compound & symmetry & measured & method & result \\
\hline
CoH$_{3}$Mn & Pm$\bar{3}$m & - & r2SCAN & cell volume per atom 6.7 Å^3/atom \\
C$_{2}$S$_{4}$Ta$_{5}$ & P3m1 & - & PBE & formation energy -0.87 eV atom⁻¹ \\
rock-salt lithium chloride & Fm$\bar{3}$m & - & HSE06 & net magnetization 0.00 μB per atom \\
AlTiV$_{2}$ & P4$_{2}$/mmc & - & PBE & max. atomic moment 0.40 μ_B; saturation magnetisation μ_0M_s 0.00 T; magnitude of the spin polarization at the Fermi level 0.0 %; energy gain of the FM state over the most stable alternative spin configuration -2.5 meV per magnetic atom \\
Au$_{2}$Rb$_{4}$Te & I4/mmm & - & HSE06 & theoretical E$_{g}$ (direct) 2.20 eV \\
As$_{2}$BaGe$_{2}$ & P4$_{2}$mc & - & HSE06 & theoretical bandgap energy 0.70 eV \\
GaNbO$_{6}$Pb$_{2}$ & Cm & - & r2SCAN+rVV10 & density 8.61 g/cc; cohesive energy 5.41 eV atom⁻¹ \\
Cu$_{2}$Si$_{2}$Yb & I4/mmm & - & r2SCAN & net magnetization 0.00 μB per atom \\
NaYS$_{2}$ (sodium yttrium sulfide) & R$\bar{3}$m & volume = 22.49 Å³/atom (302 K, diffraction) & HSEsol & cell volume per atom 22.1 Å^3/atom \\
B2 YIn & Pm-3m & - & r2SCAN & K$_{0}$ 62 GPa \\
Co$_{4}$Mn$_{2}$SiSn & P4/mmm & - & PBE & cell volume per atom 12.3 Å^3/atom \\
CaBrCl (calcium bromide chloride) & Pmn2$_{1}$ & - & PBE & density 2.72 g/cc; formation energy ΔE$_{cp}$ relative to the most competing phases 15 meV/atom; cohesive energy 3.82 eV atom⁻¹ \\
Ag$_{3}$BO$_{3}$ (silver(I) orthoborate) & R32 & volume = 13.59 Å³/atom (diffraction) & r2SCAN & cell volume per atom 13.4 Å^3/atom \\
BiKRa & F$\bar{4}$3m & - & r2SCAN+rVV10 & cell volume per atom 50.6 Å^3/atom \\
tetragonal lanthanum oxide fluoride & - & - & HSE06 & theoretical E$_{g}$ (direct) 6.45 eV \\
Cu$_{3}$Li$_{5}$S$_{4}$ & P$\bar{4}$3m & - & r2SCANh & theoretical bandgap energy 2.71 eV \\